formula & symmetry & case & method & remark & result & expt. \\
\hline
ordered Sn0.125Si0.875 & P-43m & -0.5% (001) biaxial strain & PBE & without LO-TO splitting & top zone-centre optical mode 475 1/cm & - \\
PbSnBi2 & P3m1 & - & MS2 & - & average DOS within approximately ±0.2 eV of the Fermi level 0.297 states/eV per atom & - \\
ScTaO4 & Pmn21 & - & PBE & - & atomic volume 20 A^3/atom & - \\
ordered HgS0.5Se0.5 & P3m1 & -3% equibiaxial strain in (0001), other strain components zero & PBE & - & ΔE vs. the undeformed cell 18.22 meV per atom; direction-averaged in-plane stress σip (positive for tension) -3.550 GPa & - \\
BiSbSe2 & P3m1 & - & PET-OMat-S+D3(BJ) (machine-learned potential) & - & elastic stiffness coefficient c44 24.79 GPa & - \\
MoRuPt4Si6 & Pm & - & r2SCAN & - & average DOS within approximately ±0.4 eV of the Fermi level 0.269 states/eV per atom & - \\
L12 LuAl3 & Pm-3m & -1% biaxial strain in the (001) plane & PBE & - & lowest optical phonon frequency at Γ (imaginary shown as negative) 155.8 1/cm & - \\
YScSi2O7 & C2 & - & r2SCAN & - & hole effective mass (harmonic mean over directions) 2.424 m0 & - \\
Cs3Cl2Br & Immm & -1.2% uniaxial deformation along [100] & PBE & - & ΔE vs. the undeformed cell 0.331 meV per atom; axial stress under uniaxial loading (tensile positive) -0.143 GPa & - \\
Li2CdSiO4 & C2221 & +0.5% uniaxial deformation along [001] & HSE06@PBE & - & calculated minimum direct band gap 4.439 eV & - \\
ordered ZnS0.8Se0.2 & R3m & pressure: 3 GPa & PBEsol & - & electron effective mass 0.16 m0 & - \\
TiMoCo3Al3 & R-3m & - & MACE-MPA-0 (machine-learned potential) & - & atomic volume 13 A^3/atom & - \\
HfZr2TiO8 & P-42m & -0.75% uniaxial deformation along [001] & PBEsol & - & calculated band gap 3.4 eV & - \\
MgAg2In & Fm-3m & - & PBEsol & - & average DOS within approximately ±0.2 eV of the Fermi level 0.202 states/eV per atom; mean carrier speed at the Fermi energy 14.38 10⁵ m/s; direction-averaged ωp 7.640 eV; ρ0λ averaged over transport directions 11.87 10⁻¹⁶ Ω m² & - \\
ordered Ga0.5Al0.5P & P-4m2 & -0.5% (001) biaxial strain & revPBE & - & hole effective mass (harmonic mean over directions) 0.272 m0 & - \\
gamma-CuBr & F-43m & - & PBE & - & calculated minimum direct band gap 0.401 eV & band gap = 3.07 eV (1.6 K) \\
Ti4C3N & R-3m & - & PBE & - & average DOS within approximately ±0.2 eV of the Fermi level 0.205 states/eV per atom & - \\
ordered Ta0.5Nb0.5C & R-3m & -2.25% uniaxial deformation along [1-100] & r2SCAN & - & average DOS within approximately ±0.2 eV of the Fermi level 0.316 states/eV per atom; mean carrier speed at the Fermi energy 7.915 10⁵ m/s & - \\
Ag3Ga4 & I4/mmm & - & PBEsol & - & average DOS within approximately ±0.2 eV of the Fermi level 0.280 states/eV per atom & - \\
ZnPbS2 & P4mm & - & rev-vdW-DF2 & doubtful & average DOS within approximately ±0.2 eV of the Fermi level 0.147 states/eV per atom & - \\
ordered Hf0.5Zr0.5C & R-3m & - & r2SCAN & - & average DOS within approximately ±0.4 eV of the Fermi level 0.133 states/eV per atom & - \\
ThPt2 & Fd-3m & - & LDA & - & atomic volume 19 A^3/atom & - \\
Sr2Hg2CTe & P-6 & - & MACE-MPA-0 (machine-learned potential) & without LO-TO splitting & top zone-centre optical mode 274 1/cm & - \\
Ga3P2Sb & I-4m2 & - & PBE+D3 & - & compression modulus 64 GPa & - \\